We ran MS1 on PrMn2Si2 (I4/mmm) and found that its DOS within ~0.4 eV of EF is 0.797 states/eV per atom, its spin polarisation of the electronic states near the Fermi level is 5.35 % and its maximum local spin moment is 2.060 μ_B.

When Ga2AlNAs2 (Cm) is calculated with HSEsol, the DOS within ~0.4 eV of EF is 0.054 states/eV per atom.

We ran HSE on Ta3InB8 (P6/mmm, #191) and found that its DOS within ~0.4 eV of EF is 0.231 states/eV per atom.

When ordered Hf0.5Zr0.5Ge (Pm, #6) is calculated with GGA-PBEsol, the DOS within ~0.4 eV of EF is 0.357 states/eV per atom, the Γ-point frequency of the computational cell's topmost phonon branch is 270.7 cm⁻¹ and the excess enthalpy over a mechanical mixture of Cmcm ZrGe and Cmcm HfGe is 0.322 meV/atom.

We ran r2SCAN+D3(BJ) on Sb2N4Se3S (Cm, #8) and found that its DOS within ~0.4 eV of EF is 0.323 states/eV per atom, its Γ-point frequency of the computational cell's topmost phonon branch is 2408 cm⁻¹ and its excess enthalpy over a mechanical mixture of C2/m SbN2Se2 and C2/m SbN2S2 is 1.735 meV/atom.

We ran DFT-LDA on Ru2SrSiAs (I4mm, #107) and found that its DOS within ~0.4 eV of EF is 0.461 states/eV per atom.

We ran r²SCAN on Hf3ZrSe6Te2 (P2/m) and found that its DOS within ~0.4 eV of EF is 0.145 states/eV per atom.

We ran HSE12s on Mo5Ta (P-1, #2) and found that its DOS within ~0.4 eV of EF is 0.395 states/eV per atom.

We ran LAK on WMo2Cr3B6 (C2, #5) and found that its DOS within ~0.4 eV of EF is 0.501 states/eV per atom.

When MoNb3Hf2 (Cmmm, #65) is calculated with rMGGAC, the DOS within ~0.4 eV of EF is 1.024 states/eV per atom.

We ran optB88-vdW on MnN (I4/mmm, #139) and found that its DOS within ~0.4 eV of EF is 0.554 states/eV per atom and its maximum local spin moment is 2.994 μ_B. Experimentally, MnN (theta-MnN, tetragonally distorted NaCl type, I4/mmm) has an ordered moment of 3.3 μB (for Mn, 300 K, neutron powder diffraction).

We ran WC on Ti4C (Pm-3m, #221) and found that its DOS within ~0.4 eV of EF is 1.426 states/eV per atom.

We ran vdW-DF2 on NbTa2V3C6 (P4mm, #99) and found that its DOS within ~0.4 eV of EF is 0.497 states/eV per atom.

When V3CN2 (Ima2, #46) is calculated with GGA-PBEsol, the DOS within ~0.4 eV of EF is 0.319 states/eV per atom, the arithmetic mean of the Voigt and Reuss shear moduli is 161.6 GPa, the polycrystalline Young's modulus (Hill) is 410.3 GPa, the Poisson's ratio from the Hill-averaged bulk and shear moduli is 0.269, the longitudinal sound speed in the polycrystalline material is 9.399 km s⁻¹ and the polycrystalline shear wave velocity is 5.280 km s⁻¹.

We ran SOGGA on Hf3Ag2AuZn6 (Immm) and found that its DOS within ~0.4 eV of EF is 0.410 states/eV per atom and its excess enthalpy over a mechanical mixture of Fm-3m HfAgZn2 and Fm-3m HfAuZn2 is -0.853 meV/atom.

When Ge13C (I-4m2) (+2% biaxial strain in the (001) plane, other dimensions held) is calculated with GFN1-xTB (tight binding), the DOS within ~0.4 eV of EF is 0.101 states/eV per atom, the E_strained − E_unstrained is 9.426 meV/atom and the average in-plane stress (tensile positive) is 3.150 GPa.